Computed values

* monoclinic OsSbTe in P2_1/c, No. 14: r2SCAN+rVV10 cell volume per atom 22.4 Å³ per atom
* orthorhombic plumbous oxide (PbO) in Pcca, No. 54: r2SCAN+rVV10 cell volume per atom 18.9 Å³ per atom; vs observed: PbO (P4/nmm): volume 19.67 Å³/atom (182 K, diffraction)
* hexagonal PdAl2O4H in P6_3/mmc, No. 194: DFT (r2SCAN) cell volume per atom 9.0 Å³ per atom
* tetragonal Sr3AlO4F in I4/mcm, No. 140: r2SCAN+rVV10 cell volume per atom 14.0 Å³ per atom
* tetragonal ordered Ga0.5Al0.5N in I-42d, No. 122: r2SCAN+rVV10 cell volume per atom 10.8 Å³ per atom
* tetragonal diboron trioxide (B2O3) in P-4, No. 81: r2SCANh cell volume per atom 12.7 Å³ per atom; vs observed: B2O3 (P3121): volume 9.05 Å³/atom (diffraction)
* LuAl23B48 in P-62m: DFT (r2SCAN) cell volume per atom 8.6 Å³ per atom
* rhombohedral calcium iridate (CaIrO3) in R-3, No. 148, without spin polarization: DFT (r2SCAN) cell volume per atom 12.6 Å³ per atom; vs observed: CaIrO3 (Cmcm): volume 11.31 Å³/atom (293 K, diffraction)
* tetragonal LiBeGaAs2 in P-4m2, No. 115: DFT (r2SCAN) cell volume per atom 17.3 Å³ per atom
* Ge5TeSe4 in C2/m: HSEsol cell volume per atom 22.3 Å³ per atom
* tetragonal Na4RuP4H2 in P4/mnc, No. 128: DFT (r2SCAN) cell volume per atom 16.6 Å³ per atom
* Ti2TcNi2Ga in P-3m1: DFT (r2SCAN) cell volume per atom 13.3 Å³ per atom
* triclinic Lu3NbO7 in P1, No. 1: DFT (r2SCAN) cell volume per atom 12.5 Å³ per atom
* orthorhombic CdZnPBr in Pna2_1, No. 33: DFT (r2SCAN) cell volume per atom 26.3 Å³ per atom
* trigonal Y25Al6Zr3N24 in P-3m1, No. 164: DFT (r2SCAN) cell volume per atom 15.5 Å³ per atom
* orthorhombic indium orthoarsenate (InAsO4) in Pbcn, No. 60: r2SCAN+rVV10 cell volume per atom 10.9 Å³ per atom